Y3PO3 [P-1, triclinic], neutral O self-interstitial, 28-atom simulation cell by SCAN => computed maximum gap around the Fermi energy 1.709 eV, computed energy gap between occupied and unoccupied states 1.709 eV
VPt3S4Se4, substitutional In on the Pt site (next to 3 S and 3 Se) in a sheet, site fraction 1/9 by HISS (remark: doubtful) => computed maximum gap around the Fermi energy 0.802 eV
In2GaAlSb4 [P-4m2, tetragonal], substitutional Tl on the In site (site 2 of 3), site fraction 1/8 by HSE06 => computed maximum gap around the Fermi energy 0.590 eV, computed energy gap between occupied and unoccupied states 0.590 eV
LiAc2FeO6 [Fm-3m, cubic] by HISS (remark: not the ground state) => computed maximum gap around the Fermi energy 2.670 eV, computed energy gap between occupied and unoccupied states 2.670 eV, maximum local spin moment 2.865 μB
GaVO4 [Cmcm, orthorhombic] by HSE06 => computed maximum gap around the Fermi energy 4.771 eV, computed energy gap between occupied and unoccupied states 4.771 eV
In4PAs2Sb [P-42m] by PBE0-1/3 => computed maximum gap around the Fermi energy 1.313 eV, computed energy gap between occupied and unoccupied states 1.313 eV
Ag2MnGeS4 [I-4, tetragonal] by DD-RSH-CAM => computed maximum gap around the Fermi energy 2.566 eV, computed energy gap between occupied and unoccupied states 2.566 eV, maximum local spin moment 4.547 μB
Mg5MnS6 [C2/m, monoclinic], substitutional Se on the S site (site 1 of 2), Se doping level: 4.17% by HISS => computed maximum gap around the Fermi energy 3.674 eV, computed energy gap between occupied and unoccupied states 3.674 eV, net spin magnetization integrated over the cell 20 μB, maximum local spin moment 4.623 μB
MgCoF5 [C2/c, monoclinic], neutral F-site vacancy (site 3 of 3), 28-atom simulation cell by PBEsol (remark: not the ground state; doubtful) => computed maximum gap around the Fermi energy 0.554 eV
delafossite AgInO2 [R-3m, rhombohedral], substitutional Mn on the In site, site fraction 1/7 by HSE06 (remark: doubtful) => computed maximum gap around the Fermi energy 1.547 eV; vs measured: AgInO2 (R-3m): optical gap = 2.1 eV (from a Tauc plot, at an unstated temperature, by diffuse reflectance, on a powder)
Mg2Cd5HgTe8 [Cm, monoclinic], neutral Cd-site vacancy (site 3 of 3), 32-atom simulation cell by TASK => computed maximum gap around the Fermi energy 1.931 eV, computed energy gap between occupied and unoccupied states 0.000 eV
YGe2TaO8 [I-4m2, tetragonal] by DSH => computed maximum gap around the Fermi energy 6.465 eV, computed energy gap between occupied and unoccupied states 6.465 eV
NaCaVO4 [Cmcm, orthorhombic], substitutional W on the vanadium site, site fraction 1/4 by DD-RSH-CAM => computed maximum gap around the Fermi energy 3.529 eV, computed energy gap between occupied and unoccupied states 0.000 eV, net spin magnetization integrated over the cell 1 μB, maximum local spin moment 0.593 μB
ScSbSe2Te [P1, triclinic], substitutional Sn on the Sb site (next to 6 Se), site fraction 1/6 by r2SCAN+D3(BJ) => computed maximum gap around the Fermi energy 0.235 eV, computed energy gap between occupied and unoccupied states 0.000 eV
In2Al5Sb7 [Imm2, orthorhombic] by r2SCAN => computed maximum gap around the Fermi energy 1.288 eV, computed energy gap between occupied and unoccupied states 1.288 eV
Sc6AlN7 [R-3, rhombohedral], substitutional O on the N site (next to 6 Sc), site fraction 1/14 by HSE06 => computed maximum gap around the Fermi energy 1.299 eV, computed energy gap between occupied and unoccupied states 0.000 eV